Computed values

Formula, Symmetry, Case, Method, Remark, Result, measured
Sc8Si4TeSe3, No. 166, -, GAM, -, incompressibility 69 GPa, -
PtCo2PdNi4, No. 47, [100] axis strained uniaxially by +0.5%, GGA-PBEsol, -, net magnetic moment μ 0.89 μB per atom, -
Ru5Co2, No. 12, 120° spiral spin structure, r²SCAN, doubtful, energy relative to the state initialized with parallel spins 268.1 meV per Co atom, -
Ni3Cu7, No. 12, +1% equibiaxial strain in (010), r²SCAN, -, longest Ni–neighbour distance in the first coordination sphere 2.544 Å; (010) out-of-plane strain -1.404 %, -
BaAuPdGe2, No. 119, -, GGA-PBEsol, -, cell volume per atom 21.5 A^3/atom, -
Ti4InN2S, No. 187, -, HSE, -, lowest optical phonon frequency at Γ (imaginary shown as negative) 81.86 cm⁻¹, -
InAl3P3Sb, No. 25, [001] axis strained uniaxially by +1%, GGA-PBEsol, -, cell volume per atom 23.7 A^3/atom, -
FePd4Ni4, No. 12, "(100)-plane biaxial strain: +2%, cell clamped out of plane", GGA-PBEsol, -, mean distance to the closest neighbouring atom 2.563 Å; minimum distance from Fe to its nearest neighbors 2.609 Å; longest Fe–neighbour distance in the first coordination sphere 2.722 Å, -
PtZn, Pmmn, -, GGA-PBEsol, -, cell volume per atom 14.3 A^3/atom, PtZn (P4/mmm): volume 14.40 Å³/atom (diffraction)
CsKTi2O12I2, C2, -, GW (G0W0 from PBE), -, calculated electronic band gap 4.35 eV, -
TaVSi2As2, P4mm, +3.6% biaxial strain in the (110) plane, N12-SX, -, calculated electronic band gap 0.00 eV, -
Pd8InSn2, No. 12, -, r²SCAN, -, cell volume per atom 16.4 A^3/atom, -
Li2HgBr4, No. 39, -, HISS, doubtful: it includes the strain energy of another functional's geometry, relative energy vs. I-42m ordering 19.05 meV/atom, -
SnAu2SbBi2, No. 8, P = 1 GPa, HISS+SOC, "doubtful: the k-mesh, or the interpolation on it, may be too coarse", density of electronic states g(E) within roughly 0.2 eV on either side of the Fermi level 0.278 states/eV per atom, -
Lu8AsPS4, No. 38, -, r²SCAN, -, enthalpy of formation -1.63 eV per atom, -
CTe2, Cmce, -, r2SCAN+D3(BJ), -, cell volume per atom 34.2 A^3/atom, -
Fe5Si, No. 164, -, GGA-PBEsol, -, lowest optical phonon frequency at Γ (imaginary shown as negative) 199.5 cm⁻¹, -
CaC4O4, No. 141, -, HSE, -, cell volume per atom 13.7 A^3/atom, -
K2GeBr6, No. 87, fixed K2GeCl6 cell, TPSSh, -, calculated direct band gap 1.361 eV, -
Na4TeO5, No. 79, +0.5% equibiaxial strain in (110), TPSSh, -, calculated electronic band gap 2.99 eV, -
MoRu3Ni2, No. 38, [100] axis strained uniaxially by -1%, HSE, "doubtful: the k-mesh, or the interpolation on it, may be too coarse", density of electronic states g(E) within roughly 0.2 eV on either side of the Fermi level 0.709 states/eV per atom, -
Ti8AgPdZn2, I4/mmm, -1% uniaxial strain along [001], r²SCAN, -, density of electronic states g(E) within roughly 0.4 eV on either side of the Fermi level 0.660 states/eV per atom; strain energy 0.317 meV/atom; uniaxial tensile stress (negative in compression) -0.571 GPa, -
SnHg5SeTe5, No. 6, -, HSE, -, calculated electronic band gap 0.00 eV, -
Tl2SCl4Br2, No. 139, -, r²SCAN, -, orientationally averaged effective hole mass (harmonic average) 3.619 m₀, -
Sb4S3Se2Te, P3m1, -, HSE06+D3, -, length of lattice vector a 3.974 Å; cell parameter along the c axis 19.66 Å; ρ_calc 5.365 g/cm3; mean distance to the closest neighbouring atom 2.783 Å; minimum distance from S to its nearest neighbors 2.658 Å; longest S–neighbour distance in the first coordination sphere 2.882 Å, -
V7Si, No. 139, -, MACE-MPA-0 (machine-learned potential), -, "elastic stiffness coefficient c44 49.21 GPa; ν (Hill average) 0.376; polycrystalline longitudinal elastic wave velocity vl 6.428 km s⁻¹; speed of sound (shear waves, polycrystal) 2.870 km s⁻¹; Debye temperature derived from elastic moduli 409.4 K", -
ordered InP0.2As0.8, No. 44, -, HSE03, -, calculated electronic band gap 0.41 eV, -
CsMnOSe, No. 129, -, r2SCAN+rVV10, not the ground state; doubtful: it includes the strain energy of another functional's geometry, enthalpy of formation -0.75 eV per atom, -
VCuIn2, No. 123, -, N12, -, density of electronic states g(E) within roughly 0.2 eV on either side of the Fermi level 0.559 states/eV per atom; average Fermi velocity 2.994 10⁵ m/s; Hill-averaged shear modulus GH 48.35 GPa; Young's modulus E in the Hill approximation 126.5 GPa; elastic stiffness coefficient c11 171.1 GPa; elastic stiffness coefficient c12 64.98 GPa, -
BeHg2Zn2Se5, No. 160, -, PET-OMat-S (machine-learned potential), -, enthalpy of formation -0.45 eV per atom, -
Al6N2P3As, P3m1, -1% biaxial strain in the (0001) plane, r²SCAN, -, length of lattice vector a 3.600 Å; cell parameter along the c axis 18.08 Å; ρ_calc 2.927 g/cm3; mean distance to the closest neighbouring atom 2.126 Å; minimum distance from Al to its nearest neighbors 1.880 Å; longest Al–neighbour distance in the first coordination sphere 2.434 Å, -
L10 NiFe, P4/mmm, -, LDA (VWN), -, density of electronic states g(E) within roughly 0.2 eV on either side of the Fermi level 0.699 states/eV per atom; average Fermi velocity 4.225 10⁵ m/s; spin polarization around the Fermi energy -21.61 %; largest on-site spin moment 2.477 μ_B, "Fe0.5Ni0.5 (alloy, Fm-3m): ordered moment 2.6 μB (for Fe, neutron diffraction and magnetometry)"